Simulation summary

When FeCO3 (R-3c) is measured, the ordered moment is 5 μB (calcite type, for Fe, neutron diffraction).
Q: What does vdW-DF2 give for siderite (iron carbonate) [R-3c]?
A: The Fe spin moment is 3.35 μB.

Task: estimate the G0W0@HSE06 result for scheelite-type lead molybdate (geometry optimized with r2SCAN).
Answer: calculated minimum direct energy gap 4.76 eV

Task: estimate the PBEsol result for As2 Mn2 Sr1 [P-3m1].
Answer: ΔEf -0.48 eV per atom

Experimentally, CuBr (F-43m) has a highest zone-centre phonon of 135 cm⁻¹ (77 K, inelastic neutron scattering).
Q: What does PBE give for γ-copper(I) bromide [F-43m] (remark: without LO-TO splitting)?
A: The maximum zone-center phonon frequency (no LO-TO splitting) is 118 cm-1.

As measured, BaYb2CuO5 (Pnma) has a = 12.065, b = 5.615, c = 7.057 Å (diffraction, on the paper's own axes).
Task: estimate the revPBE+D3 result for BaYb2CuO5 [Pnma].
Answer: lattice parameter a 12.046 Å, unit-cell parameter b 5.604 Å and lattice constant c 7.133 Å

Task: estimate the r2SCAN result for Ba6Al4(B6O13)(B6O14)(BO3)2 [P-1].
Answer: atomization energy per atom 6.59 eV per atom

Measurements on Tl2Cd2(SO4)3 (P213) find a volume of 14.69 Å³/atom (diffraction).
Task: estimate the RPBE result for thallium cadmium sulfate [P2_13].
Answer: mean atomic volume 16.7 Å³ per atom

As measured, Gd4GaSbS9 (Aea2) has a band gap of 2.41 eV (orthorhombic).
Q: What does vdW-DF3-opt2 give for Gd4GaSbS9 [Aea2]?
A: The calculated bandgap is 1.53 eV.

Task: estimate the B3LYP result for rock-salt lanthanum monosulfide [Fm-3m].
Answer: Γ-point TO mode frequency 246 cm-1

Task: estimate the LDA result for B20 cobalt monosilicide [P2_13].
Answer: total magnetic moment per atom 0.00 μB/atom

Task: estimate the r2SCAN+D4 result for B19 TiPd (remark: in its own antiferromagnetic order).
Answer: total magnetic moment per atom 0.00 μB/atom

Q: What does PBEsol give for Tl2Hg3Te4 [C2/c]?
A: The ΔEf is -0.17 eV per atom.

As measured, Os2Si3 (Pbcn) has a band gap of 2.3 eV (orthorhombic).
Task: estimate the r2SCAN0 result for osmium sesquisilicide [Pbcn].
Answer: calculated bandgap 2.18 eV

Task: estimate the MS2 result for rhombohedral titanium trifluoride.
Answer: Ti spin moment 0.71 μB

In the lab, CuCrO2 (R-3m) shows a highest zone-centre phonon of 702.7 cm⁻¹ (3-layer polytype, powder, Raman).
Task: estimate the r2SCAN+rVV10 result for delafossite cuprous chromite (remark: without LO-TO splitting).
Answer: maximum zone-center phonon frequency (no LO-TO splitting) 707 cm-1

Task: estimate the HSEsol result for As2 Na2 O1 Ti2 [I4/mmm].
Answer: calculated minimum direct energy gap 0.57 eV

Task: estimate the vdW-DF-cx result for cubic perovskite rubidium calcium fluoride.
Answer: single-crystal elastic constant C33 110 GPa, single-crystal elastic constant C44 20.5 GPa and single-crystal elastic constant C66 20.5 GPa

When ThSi2 (P6/mmm) is measured, the formation enthalpy is -174.1 kJ/mol (hexagonal, 298 K).
Q: What does r2SCAN-L give for β-thorium disilicide?
A: The ΔEf is -0.58 eV per atom.

Task: estimate the PBE+D3 result for tetragonal scheelite BiVO4 [I41/a].
Answer: calculated bandgap 2.14 eV

As measured, CdSnP2 (I-42d) has a Debye temperature of 264 K (chalcopyrite).
Q: What does HSE06 give for chalcopyrite CdSnP2 [I-42d]?
A: The Debye temperature TD is 295 K.

In experiments on NdTe2 (P4/nmm), a = 4.377, c = 9.06 Å (Cu2Sb type).
Task: estimate the r2SCAN-L result for NdTe2 [P4/nmm].
Answer: lattice parameter a 4.520 Å and lattice constant c 9.137 Å

In experiments on MgFe2O4 (spinel, Fd-3m), the bulk modulus is 170.5 GPa (300 K, powder XRD equation of state).
Task: estimate the PBE result for MgFe2O4 [Imma].
Answer: bulk modulus B 157 GPa

In the lab, SrWO4 (I41/a) shows a refractive index of 1.8678 (scheelite, single crystal, at 808 nm, along c, minimum deviation prism).
Task: estimate the HSE06+D3 result for scheelite SrWO4 [I41/a] (remark: of the electrons alone, at long wavelengths).
Answer: index of refraction (n) 1.81 and linear birefringence 0.00780

Task: estimate the r2SCAN+D3 result for B11 TiAu.
Answer: ΔEf -0.48 eV per atom